Simulation summary

IF3 in P-1, #2 by HSE06+D3 => electron effective mass 1.95 electron masses
Ga2ZnGeO6 in R3, #146 by TASK => electron effective mass 0.28 electron masses
CsInSe in P4/nmm by r2SCAN => electron effective mass 0.48 electron masses
Al5P2AsSb2 in Imm2, #44, at 1.5 GPa by mBJ (remark: doubtful) => electron effective mass 0.33 electron masses
ScBr3 in P63/m by LDA => electron effective mass 1.22 electron masses
CuAu-ordered InGaP2 in P-4m2 by mBJ => electron effective mass 0.16 electron masses; vs experimental value: InGaP2 (alloy, F-43m): electron mass 0.092 m_e (film, optically detected cyclotron resonance)
BeAs2 in C2/c, #15, -0.8% (001) biaxial strain by LAK (remark: doubtful) => electron effective mass 0.41 electron masses
ZrGeO4 in P4/nbm, #125, +2% (001) biaxial strain by r2SCAN+D3(BJ) => electron effective mass 1.62 electron masses
HfZr2S5Te in P1 by HSE06+D3 (remark: doubtful) => electron effective mass 0.60 electron masses
C5Br8F4N2O in C2/c, #15 by TM (remark: doubtful) => electron effective mass 1.71 electron masses
fcc Ar in Fm-3m by LDA => electron effective mass 0.60 electron masses; vs experimental value: electron mass 0.5 m_e (solid, from Wannier series of Xe impurity, impurity exciton spectra)
monoclinic TaBiBa2O6, -1.5% [010] uniaxial strain by PBEsol => electron effective mass 0.47 electron masses